Calculated properties

PBEsol gives Cd3IrAu2 [P4/mmm] (remark: doubtful: it relaxed to a cell whose proportions differ from the given one's by over 8%) a volume of 17 Å³ per atom.
MACE-MPA-0 (machine-learned potential) predicts that LuH2S2Cl [P21/m] (remark: doubtful: it relaxed to a cell whose proportions differ from the given one's by over 8%) has a volume of 18 Å³ per atom.
HSE03 gives ordered Ge0.9Si0.1 [I-4] a volume of 23 Å³ per atom.
HISS gives HfTiOS [R3m] a volume of 13 Å³ per atom.
PET-MAD-S 1.6 (machine-learned potential) gives RbKAu2SeS [Amm2] (under biaxial strain of -1% in the (001) plane) a volume of 30 Å³ per atom.
LDA gives TaO2H [R3m] a volume of 10 Å³ per atom.
PET-OMat-S+D3(BJ) (machine-learned potential) gives MgGeN2 (magnesium germanium nitride) [R-3m] a volume of 9 Å³ per atom.
PBEsol gives Be4Mg3Se2Te5 [R3m] a volume of 25 Å³ per atom.
Experimentally, NaBr (Fm-3m) has a volume of 26.64 Å³/atom (diffraction). MS1 gives NaBr (sodium bromide) [P42/mnm] a volume of 36 Å³ per atom.
LDA predicts that HfIrRhNi [Pmmm] has a volume of 14 Å³ per atom.
PBEsol+D3(BJ) predicts that CsRb2KS2 [P-4m2] (+3.6% [100] uniaxial strain) has a volume of 36 Å³ per atom.
HSE06 gives MgY3O [Pm-3m] a volume of 23 Å³ per atom.
LDA predicts that ordered ZnS0.5Se0.5 [P-4m2] has a volume of 21 Å³ per atom.
PBEsol+D3 gives Na2HgSiS3Se [Cm] a volume of 22 Å³ per atom.
PBEsol gives AcSCl [F-43m] (under biaxial strain of +0.5% in the (111) plane) a volume of 28 Å³ per atom.
r2SCAN+rVV10 predicts that ScAl2CNO [R-3m] (+1.5% [11-20] uniaxial strain) has a volume of 11 Å³ per atom.